Calculated properties

hexagonal VSe (P-6m2, hexagonal) / PET-OMAD-S (machine-learned potential) / volume: 14.8 Å³ per atom [experiment: VSe (P63/mmc): volume = 16.59 Å³/atom (diffraction)]
trigonal CaMg2Bi2 (P-3m1, trigonal) / r2SCAN meta-GGA / volume: 30.1 Å³ per atom [experiment: volume = 29.57 Å³/atom (173 K, diffraction)]
Al2CO (P-4m2), +1.5% biaxial strain in the (001) plane / r2SCAN meta-GGA / volume: 11.2 Å³ per atom
rhombohedral NaBiSeTe (R3m, rhombohedral) / revPBE0 / volume: 30.5 Å³ per atom
monoclinic RbCdClBr2 (P2_1/m, monoclinic) / r2SCAN+D3(BJ)-ATM / volume: 31.8 Å³ per atom
tetragonal TaP (I4_1md, tetragonal), -0.8% uniaxial strain along [110] / r2SCAN meta-GGA / volume: 15.7 Å³ per atom
rhombohedral Cs3TlF4 (R3m, rhombohedral) / DFT (PBEsol) / volume: 25.7 Å³ per atom
rhombohedral Li2TlAsI6 (R-3, rhombohedral), +1% uniaxial strain along [0001] / HSE06 hybrid DFT / volume: 38.6 Å³ per atom
tetragonal Au3InAl2 (P4/mmm, tetragonal) / PET-OMat-S (machine-learned potential) (remark: doubtful: it relaxed to a cell whose proportions differ from the given one's by over 8%) / volume: 18.4 Å³ per atom
tetragonal PdPtNi2Ge2 (P4mm, tetragonal) / DFT (PBEsol) / volume: 13.3 Å³ per atom
orthorhombic TiAgB (Cmcm, orthorhombic), +1.2% biaxial strain in the (100) plane / MACE-MPA-0 (machine-learned potential) / volume: 13.1 Å³ per atom
monoclinic Cs2Al2As2S (C2/m, monoclinic) / rMS-RPBEl / volume: 31.7 Å³ per atom
orthorhombic Hg2CdTe3 (Imm2, orthorhombic) / DFT (PBEsol) / volume: 34.4 Å³ per atom
orthorhombic HfMoGe2 (Imm2, orthorhombic) / HSE03 / volume: 18.1 Å³ per atom
monoclinic Ti2PSe2 (C2/m, monoclinic) / r2SCAN+D3(BJ) / volume: 18.9 Å³ per atom
BaTe (Pm-3m) / WC / volume: 36.4 Å³ per atom [experiment: BaTe (Fm-3m): volume = 42.62 Å³/atom (diffraction)]
monoclinic TlAlS2 (C2/c, monoclinic) / DFT-LDA (remark: doubtful: it relaxed to a cell whose proportions differ from the given one's by over 8%) / volume: 22.1 Å³ per atom
monoclinic CsNaO2Cl (Cm, monoclinic) / SevenNet-0 (machine-learned potential) (remark: doubtful: it relaxed to a cell whose proportions differ from the given one's by over 8%) / volume: 23.8 Å³ per atom
tetragonal La4AgAl (P4/mmm, tetragonal) / PET-OMat-S (machine-learned potential) / volume: 30.8 Å³ per atom
monoclinic NbVB8 (C2/m, monoclinic) / r2SCAN meta-GGA / volume: 8.5 Å³ per atom
tetragonal RuPt (P4/mmm, tetragonal) / r2SCAN+rVV10 / volume: 14.3 Å³ per atom
monoclinic ordered Sn0.2Si0.8 (C2/m, monoclinic) / r2SCAN meta-GGA / volume: 22.7 Å³ per atom
CdGa4Bi4O (R3m) / DFT (PBEsol) / volume: 28.5 Å³ per atom
orthorhombic Y4AsBi3 (Cmmm, orthorhombic) / DFT (PBEsol) / volume: 28.6 Å³ per atom
tetragonal Ti3Mo3C4N2 (P4mm, tetragonal) / r2SCAN+SOC / volume: 10.1 Å³ per atom
tetragonal TiTa2W5 (I4/mmm, tetragonal) / mBEEF / volume: 15.8 Å³ per atom
orthorhombic TaAl2 (Pmmn, orthorhombic) / optB88-vdW / volume: 17.1 Å³ per atom
Hf2WIn (P4/mmm) / HISS / volume: 19.9 Å³ per atom
tetragonal YTiCu2 (P4/mmm, tetragonal) / DFT (PBEsol) / volume: 16.8 Å³ per atom
KRh2P2 (I4/mmm) / BEEF-vdW / volume: 20.7 Å³ per atom [experiment: volume = 19.59 Å³/atom (diffraction)]
cubic ordered Rb0.5K0.5Cl (Fm-3m, cubic) / HSE06 hybrid DFT / volume: 29.6 Å³ per atom
Cu3Au-type MnPt3, +0.8% biaxial strain in the (110) plane / r2SCAN meta-GGA / volume: 15.1 Å³ per atom [experiment: unstrained MnPt3 (Pm-3m): volume = 14.83 Å³/atom (diffraction)]